With DFT (PBEsol), we obtain for orthorhombic GdPd in Cmcm, #63 an E_form of -0.85 eV/atom. As measured, GdPd (Cmcm) has a formation enthalpy of -165 kJ/mol (by direct synthesis calorimetry). Calculations on Be3Mn4Si3O12S in P-43n with PBE+U yield a bulk modulus B_0 of 110 GPa. Experiment gives Be3Mn4Si3O12S (P-43n) a bulk modulus of 111 GPa (helvite, single crystal, single-crystal compression). With HSEsol, we obtain for lawrencite (Cl2Fe) in R-3m, #166 an a-axis lattice constant of 3.556 angstrom and a lattice parameter c of 18.757 angstrom. When Cl2Fe (R-3m) is measured, a = 3.603 Å (CdCl2 type). Calculations on tetragonal B2CNi2Tm in I4/mmm, #139 with RPBE yield an E_form of -0.49 eV/atom. With DFT (PBE), we obtain for skutterudite CoSb3 (remark: without LO-TO splitting) a top zone-centre optical mode of 258 cm-1. In experiments on it, the highest zone-centre phonon is 275 cm⁻¹ (skutterudite, infrared-active Fu mode, far-infrared reflection). With HSEsol, we obtain for langasite-type Ca3Ga3O14Si2Ta an a-axis lattice constant of 8.046 angstrom and a lattice parameter c of 4.945 angstrom. As measured, it has a = 8.11, c = 4.983 Å (single crystal, single-crystal X-ray diffraction). With DFT (PBE), we obtain for triclinic K2Mn(SO4)2·2H2O in P-1, #2 (remark: in its own antiferromagnetic order) a magnetic moment per atom of 0.00 μB/atom. With BLYP, we obtain for chalcopyrite GaLiTe2 in I-42d, #122 a V/N of 32.6 Å3/atom. Calculations on CdIn2S4 in Fd-3m with HSEsol yield an E_form of -0.75 eV/atom. With AFQMC, we obtain for orthorhombic BeBr2 in Ibam, #72 (structure from r2SCAN with the rVV10 vdW correction) an atomisation energy per atom of 3.32 eV/atom. In experiments on it, the cohesive energy is 3.13 eV per atom (heats of formation). Calculations on L12 Au3Pd in Pm-3m, #221 with r2SCANh yield an E_form of -0.10 eV/atom. Experimentally, Au3Pd (alloy, Fm-3m) has a formation enthalpy of -32 kJ/mol, or -0.082 eV/atom (298 K, direct reaction calorimetry). Calculations on Na3Li(SO4)2·6H2O in R3c with DFT (r2SCAN) yield an E_form of -1.46 eV/atom. Calculations on hcp Y in P63/mmc, #194 with HSEsol yield a μ_spin(Y) of 0.40 μB. With hybrid DFT (HSE06), we obtain for β-BeI2 (remark: it relaxed far from the starting structure) a V/N of 37.7 Å3/atom. In the lab, it shows a volume of 33.01 Å³/atom (diffraction). Calculations on hexagonal AlSc2 in P63/mmc, #194 with DFT (r2SCAN) yield a V/N of 21.3 Å3/atom. Calculations on CuFeS2 in I-42d with AM05 (remark: the same as without the splitting, since it is a metal in AM05) yield an ω_max(Γ) with LO-TO splitting of 384 cm-1. Calculations on SrB6 in Pm-3m with HSE06+D3 yield an a-axis lattice constant of 4.147 angstrom. When it is measured, a = 4.198 Å (CaB6 type, 300 K, X-ray diffraction). Calculations on rock salt TeTm (valence configuration includes 4f) with r2SCAN+U yield a μ_spin(Tm) of 1.01 μB. Calculations on L12 FePd3 with HSE06+D3 yield an E_form of -0.30 eV/atom. As measured, it has a formation enthalpy of -63.99 kJ/mol (high-temperature direct synthesis calorimetry). With r2SCAN+D3, we obtain for tetragonal EuO4V in I41/amd, #141 an a-axis lattice constant of 7.223 angstrom and a lattice parameter c of 6.349 angstrom. In experiments on it, a = 7.21, c = 6.36 Å (powder XRD). Calculations on CoF2 in P42/mnm with PET-OMATPES (a learned potential that was trained on r2SCAN), at its own relaxed structure and not DFT's yield an E_form of -2.25 eV/atom. As measured, CoF2 (P42/mnm) has a formation enthalpy of -692.9 kJ/mol (298 K). Calculations on monoclinic Ba2O18Te3V4 in C2/c, #15 with PBE+U yield a V/N of 16.1 Å3/atom. In the lab, it shows a volume of 15.09 Å³/atom (293 K, diffraction). Calculations on B2 AlRh in Pm-3m, #221 with AM05 yield an a-axis lattice constant of 2.970 angstrom. Experiment gives it a = 2.99 Å (CsCl type). Calculations on orthorhombic Cs2Ge3Se8Zn in P212121, #19 with HSE06+D3 yield a calculated minimum direct band gap of 2.30 eV. When it is measured, the band gap is 2.31 eV (orthorhombic). Calculations on inyoite (CaB3O3(OH)5·4H2O) with RPBE (remark: it relaxed far from the starting structure) yield a bulk modulus B_0 of 12 GPa. With DFT (r2SCAN), we obtain for L21 AlNi2Zr an E_form of -0.61 eV/atom. With optB88-vdW, we obtain for cubic I4Si in Pa-3, #205 an a-axis lattice constant of 11.864 angstrom. In the lab, it shows a = 11.99 Å (cubic, X-ray diffraction). Calculations on zinc-blende GaAs in F-43m with HSEsol yield a calculated minimum direct band gap of 1.42 eV. Experimentally, GaAs (F-43m) has a band gap of 1.42 eV (cubic, direct). Calculations on hexagonal BPt2 in P63/mmc, #194 with HSEsol yield an a-axis lattice constant of 2.889 angstrom and a lattice parameter c of 10.288 angstrom. With DFT (LDA), we obtain for elpasolite BiCl6Cs2Na a V/N of 29.4 Å3/atom. When it is measured, the volume is 31.87 Å³/atom (298 K, diffraction). With SCAN, we obtain for wolframite InNbO4 a second-order elastic constant C33 of 290 GPa, a second-order elastic constant C44 of 73.6 GPa and a second-order elastic constant C66 of 65.0 GPa. Calculations on LiH in Fm-3m with DFT (PBE) yield an E_form of -0.42 eV/atom. Experiment gives LiH (Fm-3m) a formation enthalpy of -90.5 kJ/mol, or -0.469 eV/atom (298.15 K).